First-principles data

Q: What does PBE+D3 give for the (100) surface of AlB2N2P (space group Imm2) (5.1 Å film)?
A: The electron affinity χ is 4.54 eV.

Task: estimate the PET-OMAD-S (machine-learned potential) result for Sn substituting for Pb in ScPb2TaO6 (space group Pmm2) (1 in 8).
Answer: substitution energy 0.08 eV

Task: estimate the PBE+D3(BJ) result for a Se dopant on a Te site (Se_{Te}) (site 1 of 4) in Cd3HgTe4 (space group R3m, #160) (substituted fraction x = 1/16) (remark: doubtful: it includes the strain energy of another functional's geometry).
Answer: substitution energy -0.13 eV

Q: What does PET-OMat-S (machine-learned potential) give for the (100) surface of TaNbN2 (space group Imm2) (8.8 Å film)?
A: The surface energy is 2.67 J m⁻².

Task: estimate the DFT (PBE) result for a Ge dopant on an In site (Ge_{In}) in delafossite CuInO2 (substituted fraction x = 1/7).
Answer: substitution energy 0.74 eV

Q: What does DFT (PBE) give for Al substituting for Si in MnP-type NiSi (space group Pnma) (1 in 16)?
A: The doped-site bond distance d_avg, averaged over the 8 nearest neighbours is 2.495 Å and the per-atom volume change ΔV/V0 is 0.562 %.

Task: estimate the DFT (PBEsol) result for a thin film exposing the (110) face of InP (about 10 Å thick, with antimony in place of the outermost phosphorus).
Answer: electron affinity χ 4.01 eV

Task: estimate the GFN1-xTB (tight binding) result for a Bi dopant on a Mo site (Bi_{Mo}) (site 2 of 2) in NbWMo2S8 (space group P3m1, #156) (substituted fraction x = 1/6) (remark: doubtful: it relaxed to a cell whose proportions differ from the given one's by over 8%).
Answer: density of states within about 0.4 eV of the Fermi energy 0.351 states/eV per atom

Task: estimate the r2SCAN meta-GGA result for a thin film exposing the (001) face of WMo2 (t_film ≈ 13 Å, surface ∥ parent {110}_cubic, outermost Mo → Ru).
Answer: E_vac − EF 4.55 eV

Q: What does DFT-LDA give for dhcp Al (remark: doubtful)?
A: The density of states within about 0.4 eV of the Fermi energy is 0.450 states/eV per atom.

Q: What does DFT (PBE) give for a thin film exposing the (001) face of VO2 (ca. 7 Å thick)?
A: The density of states within about 0.2 eV of the Fermi energy is 0.453 states/eV per atom, the spin polarisation in the vicinity of the Fermi level is 95.19 % and the largest single-site spin moment (m_max) is 0.742 μB.

Q: What does HSE06@PBE give for MgZnGe2O6 (space group R3, #146)?
A: The calculated widest gap in the density of states around EF is 4.868 eV and the calculated energy gap between occupied and unoccupied states is 4.868 eV.

Q: What does PBE+D3(BJ) give for a 2D sheet of 2H-SnS2 (number of layers: 1)?
A: The cleavage energy is 0.32 J m⁻².

Q: What does HSE03 give for the (010) surface plane of Y2ScInN4 (space group C2/m, #12) (5.0 Å thin film) (remark: doubtful: the step to a band edge, which was taken from another method's bands, may not hold here)?
A: The calculated minimum direct band gap is 0.697 eV.

Task: estimate the revPBE+D3(BJ) result for the (110) surface of SnSeS (space group Imma) (13.3 Å film).
Answer: valence band maximum below the vacuum level 5.65 eV

Task: estimate the DFT-LDA result for the (010) surface plane of SnGe2SeTe2 (space group Cm, #8) (4.2 Å thin film).
Answer: electron affinity χ 4.04 eV

Task: estimate the MACE-MPA-0+D3(BJ) (machine-learned potential) result for the (110) surface plane of SrCaPCl (space group P4/mmm, #123) (15.2 Å thin film).
Answer: surface energy 0.51 J m⁻²

Q: What does DFT (PBEsol) give for the (0001) surface of hcp Cu (space group P63/mmc) (6.2 Å film) (remark: doubtful)?
A: The density of states within about 0.2 eV of the Fermi energy is 0.359 states/eV per atom.

Q: What does MACE-MPA-0 (machine-learned potential) give for a neutral O vacancy (site 4 of 6) in HfZr3O8 (space group Pmm2) (24-atom cell, from the pure elements)?
A: The ΔEf is 5.73 eV.

When Si0.5Ge0.5 (alloy, amorphous) is measured, the optical gap is 1.45 eV (film, hydrogenated a-Si,Ge:H, about 50 at.% Ge, glow discharge, Tauc plot).
Task: estimate the DFT (PBEsol) result for a B dopant on a Si site (B_{Si}) in zinc-blende SiGe (space group F-43m, #216) (substituted fraction x = 1/16).
Answer: calculated widest gap in the density of states around EF 0.414 eV and calculated energy gap between occupied and unoccupied states 0.000 eV

Experimentally, WMoS4 (alloy, P63/mmc) has a band gap of 2.2 eV (1 layer, 300 K, scanning tunnelling spectroscopy).
Task: estimate the PBE0@PBE result for a sheet of WMoS4 (space group Cm) (1 layer).
Answer: calculated energy band gap 3.07 eV

Q: What does r2SCAN meta-GGA give for the (10-10) surface plane of TiNbRu4Al2 (space group R-3m, #166) (5.0 Å thin film)?
A: The E_vac − EF is 4.17 eV.

Task: estimate the DFT-LDA result for the (010) surface of TiNbB2 (space group Amm2) (8.2 Å film) (remark: doubtful: it includes the strain energy of another functional's geometry).
Answer: surface energy 4.05 J m⁻²

Task: estimate the r2SCAN meta-GGA result for Ta2AsP (space group Imm2) (under -1% of biaxial strain in the (001) plane ({001} on the underlying tetragonal axes)).
Answer: density of states within about 0.4 eV of the Fermi energy 0.172 states/eV per atom

Task: estimate the r2SCAN meta-GGA result for Cd2YBiO4Br2 (space group Pm, #6) (remark: doubtful: it includes the strain energy of another functional's geometry).
Answer: mixing enthalpy with respect to P21/m CdBiO2Br and P21/m CdYO2Br 6.404 meV atom⁻¹

Task: estimate the PBEsol+D3(BJ) result for the (100) surface plane of InGaP2 (space group Pmn21, #31) (6.0 Å thin film).
Answer: electron affinity χ 4.70 eV

As measured, MgAl2O4 (Fd-3m) has a volume of 9.45 Å³/atom (diffraction).
Task: estimate the RPBE result for normal spinel MgAl2O4.
Answer: V/N 9.9 Å³/atom

Task: estimate the DFT (PBEsol) result for the (110) surface plane of double perovskite Cs2NaInCl6 (11.1 Å thin film).
Answer: electron affinity χ 3.85 eV

Task: estimate the PET-OMat-S (machine-learned potential) result for Pb substituting for Al (site 2 of 5) in WMoAl10 (space group P312) (1 in 30).
Answer: substitution energy 2.65 eV

Task: estimate the r2SCAN meta-GGA result for a thin film exposing the (100) face of NaFeAs (~8 Å thick, indexed on the ordered crystal's axes) (remark: doubtful).
Answer: E_vac − EF 3.33 eV

Task: estimate the PBE+D3(BJ) result for a 2D sheet of TiSnS4 (space group P2/m, #10) (4L).
Answer: E_vac − EF 6.26 eV

Q: What does LDA (VWN) give for a 2D sheet of SnPt3S8 (space group P-3m1, #164) (2L)?
A: The calculated energy band gap is 0.80 eV.